DFT results

[DFT-r2SCAN] BeCdSn2As4 in I-42m: B0 = 62 GPa
[DFT-r2SCAN] La5Si4 in P41212, tetragonal: atomic volume = 28.4 A^3/atom; vs observed: volume = 27.78 Å³/atom (diffraction)
[DFT-r2SCAN] Mn5Fe5Si6 in Amm2: largest atomic magnetic moment = 3.23 μ_B, volume magnetization μ0M = 1.48 T, magnitude of the spin polarization at the Fermi level = 45 %, magnetic energy difference ΔE = E_other − EFM (lowest-energy other order) = 20 meV per magnetic atom
[r2SCAN, averaged at 300 K, over all directions] GeLi2O3 in Cmc21, orthorhombic: average effective mass of holes = 3.83 m_e
[DFT-r2SCAN] CaMg2Ni9 in R-3m, rhombohedral: E_surf for the lowest-energy termination of the most easily formed face = 1.07 J/m2, Φ (lowest-energy face, lowest-energy termination) = 2.69 eV
[r2SCAN+rVV10] Bi2O9Si3 in P63/m, hexagonal: net magnetization = 0.00 μB per atom
[DFT-r2SCAN] GdRu4Sn4Sb2 in I-42m, (101) surface: surface energy γ = 1.39 J/m2
[DFT-r2SCAN] B2GdIr3 in P6/mmm, hexagonal: atomic volume = 13.4 A^3/atom
[DFT-r2SCAN] Cu3Si2Sr in P6/mmm, hexagonal: atomic volume = 16.0 A^3/atom
[r2SCAN+rVV10] Ga2GeMgN4 in Pmn21, orthorhombic: ρ_calc = 5.29 g/cc, energy above the convex hull of competing phases = 4 meV atom⁻¹, atomisation energy per atom = 4.64 eV per atom
[DFT-r2SCAN] BiO4Ru in P21/c, monoclinic: largest atomic magnetic moment = 1.26 μ_B, volume magnetization μ0M = 0.00 T, magnetic energy difference ΔE = E_other − EFM (lowest-energy other order) = -162 meV per magnetic atom
[DFT-r2SCAN] La2Ni3 in Cmce, orthorhombic: heat of formation = -0.27 eV per atom
[r2SCAN+rVV10] Al3Sc2Zn3 in Pmmm, orthorhombic: ρ_calc = 4.61 g/cc, energy above the convex hull of competing phases = 28 meV atom⁻¹, atomisation energy per atom = 3.49 eV per atom, DOS at the Fermi level = 0.41 per eV per atom
[PET-MAD, on structures that it relaxed and DFT didn't] C3Ta2Zr in P-3m1, trigonal, (10-12)-oriented surface (remark: on (10−12), O next to Zr, H to C and Zr): dissociation barrier of adsorbed H2O (MLIP, on MLIP-relaxed structures) = 0.35 eV, ETS for H2O dissociation (relaxed and evaluated with an ML potential) = -0.41 eV
[DFT-r2SCAN] LaNi2SbSn in P4/nmm, tetragonal: mean energy for a set of vacant lattice sites = 1.42 eV
[DFT-HSE06] As2LaP3 in P21/m, monoclinic: calculated band gap = 0.28 eV